Simulation summary

monoclinic HgAg<sub>2</sub>SiSeTe<sub>3</sub> (space group Cm) by HISS → calculated direct band gap 1.154 eV, hole effective mass m<sub>h</sub>* harmonically averaged over directions 0.247 mₑ
cubic CuPd<sub>2</sub>Mg (space group Fm-3m) by DFT-PBEsol → bulk modulus 142 GPa
InGeI3 (space group Cmcm), (110) surface, 8.3 Å film by MACE-MPA-0 (machine-learned potential) → specific surface energy 0.06 J m-2
rhombohedral Ba<sub>3</sub>SiS<sub>4</sub>O (space group R3m) by DFT-r2SCAN → threshold energy for strong absorption (10 per micrometer) 3.798 eV, 589 nm reflectivity 14.36 %, refractive index at 589 nm 2.220, imaginary refractive index (589 nm) 0.000, refractive index at 193 nm 2.639, imaginary refractive index (193 nm) 1.526
monoclinic Pd<sub>5</sub>Te<sub>2</sub> (100) surface (space group C2/m), 12.4 Å film by SG4 (remark: doubtful: the cells may differ in a second way, such as a distortion that only some of them made, so their differences needn't come from the stated change) → electronic DOS in a window of about ±0.2 eV centered on the Fermi energy 0.671 states/eV per atom
oP10-FeB<sub>4</sub> (001) surface, 4.5 Å film by DFT-r2SCAN (remark: doubtful: it includes the strain energy of another functional's geometry) → specific surface energy 2.83 J m-2
PtS2Cl2 (space group C2/m), sheet, 3 layers by DFT (LDA) → E<sub>vac</sub> − E<sub>VBM</sub> 6.88 eV
hexagonal Bi<sub>2</sub>CoY<sub>6</sub> (space group P-62m) by PET-OMat-S (machine-learned potential) → formation enthalpy -0.48 eV per atom
Y3AlN (space group Cmcm), (110) surface, 13.6 Å film by DFT-r2SCAN → electronic DOS in a window of about ±0.4 eV centered on the Fermi energy 0.707 states/eV per atom
monoclinic HgTl<sub>2</sub>Br<sub>4</sub> (100) surface (space group C2/m), 11.8 Å film by DFT-PBEsol → specific surface energy 0.13 J m-2
cubic Cu<sub>3</sub>SrO<sub>4</sub> (space group Pm-3n), neutral oxygen-site vacancy, 32-atom cell, from the pure elements by DFT-HSE06 (remark: doubtful: it includes the strain energy of another functional's geometry) → defect formation enthalpy ΔH<sub>f</sub> 0.75 eV
cubic Zn<sub>2</sub>AuTi (110) surface (space group F-43m), 6.6 Å film by rev-vdW-DF2 → work function 4.68 eV
monoclinic Zn<sub>2</sub>Ca<sub>3</sub>As<sub>4</sub> (010) surface (space group C2/m), 6.2 Å film by r²SCAN+SOC → E<sub>vac</sub> − E<sub>VBM</sub> 3.52 eV
tetragonal Ga<sub>5</sub>CuTi<sub>4</sub> (space group P4/m) by r²SCAN+SOC (remark: doubtful: it includes the strain energy of another functional's geometry) → formation enthalpy -0.46 eV per atom
tetragonal Ga<sub>4</sub>CoRh<sub>3</sub> (110) surface (space group P4/mmm), 8.4 Å film by DFT-PBEsol → magnetic moment 0.02 Bohr magnetons per atom
inverse spinel Fe<sub>2</sub>NiO<sub>4</sub> (space group Imma) by DFT-r2SCAN → a 5.929 Å, unit cell dimension b 5.959 Å, c 8.351 Å
NaPdO6I (space group P312) by r²SCANh → calculated max. energy gap near E<sub>F</sub> 2.999 eV, calculated E<sub>LUMO</sub> − E<sub>HOMO</sub> 2.999 eV
cubic SnCu<sub>4</sub>Sb (space group F-43m) by DFT-r2SCAN → a 7.213 Å
orthorhombic Y<sub>4</sub>AsTe<sub>3</sub> (space group Cmmm), nickel substitutional on arsenic, 1 in 4 by DFT-r2SCAN → electronic DOS in a window of about ±0.4 eV centered on the Fermi energy 0.432 states/eV per atom
cubic PtCaSr (space group F-43m), neutral platinum-site vacancy, 48-atom cell by r²SCAN+rVV10 (remark: doubtful: the moment doesn't fit the electron count, so bands are partly filled on this k-mesh) → cell spin magnetic moment 1.25 μB, maximum local spin moment 0.034 μB
hexagonal Nb<sub>3</sub>ZrN<sub>4</sub> (space group P-6m2) by vdW-DF3-opt1 → electronic DOS in a window of about ±0.2 eV centered on the Fermi energy 0.218 states/eV per atom
Sn<sub>2</sub>Au<sub>3</sub>Sb, (110) slab, about 13 Å thick (on the ordered crystal's own axes), with In for the outermost Sn by DFT-HSE06 → electronic DOS in a window of about ±0.2 eV centered on the Fermi energy 0.306 states/eV per atom
Ti3TaNb (space group C2/m) by DFT-PBEsol → Debye temperature from elastic constants 266.2 K
tetragonal CrGeO<sub>4</sub> (space group I4<sub>1</sub>md) by DFT-PBEsol → electronic DOS in a window of about ±0.4 eV centered on the Fermi energy 0.212 states/eV per atom, spin polarisation near the Fermi level 99.66 %, maximum local spin moment 1.771 μB
Y3Ni2AuIn3 (space group P31m), neutral O interstitial, 27-atom cell by DFT-r2SCAN → maximum displacement of a host atom from its unrelaxed position 0.167 Å
hexagonal Sc<sub>5</sub>Si<sub>3</sub> (space group P6<sub>3</sub>/mcm), bismuth substitutional on scandium (15-fold site), 1 in 20 by DFT-PBEsol → substitution energy E<sub>sub</sub> 1.58 eV
V<sub>3</sub>WSe<sub>8</sub>, neutral selenium-site vacancy (site 3 of 4) in a sheet, 36-atom cell by DFT-HSE06 → electronic DOS in a window of about ±0.4 eV centered on the Fermi energy 0.064 states/eV per atom, spin polarisation near the Fermi level -61.85 %, cell spin magnetic moment 9 μB, maximum local spin moment 1.279 μB
orthorhombic Co<sub>3</sub>Mo (space group Pmmn) by PET-OMat-S (machine-learned potential) → average volume per atom 11.5 Å³/atom [measured: Co3Mo (P63/mmc): volume 11.69 Å³/atom (diffraction)]
Co2Pd3Ni (space group P1) by DFT-PBEsol → average volume per atom 12.7 Å³/atom
monoclinic Mo<sub>2</sub>W<sub>4</sub>C<sub>3</sub> (space group Cm) by DFT (LDA) → calculated E<sub>gap</sub> 0.00 eV
LaZn5Ga7 (space group C2), neutral La-on-Ga antisite (next to 7 Ga, 1 La and 6 Zn), 26-atom cell by DFT (LDA) → electronic DOS in a window of about ±0.4 eV centered on the Fermi energy 0.392 states/eV per atom
trigonal Th<sub>2</sub>N<sub>2</sub>S (11-20) surface (space group P-3m1), 8.0 Å film by DFT-PBEsol → calculated direct band gap 1.583 eV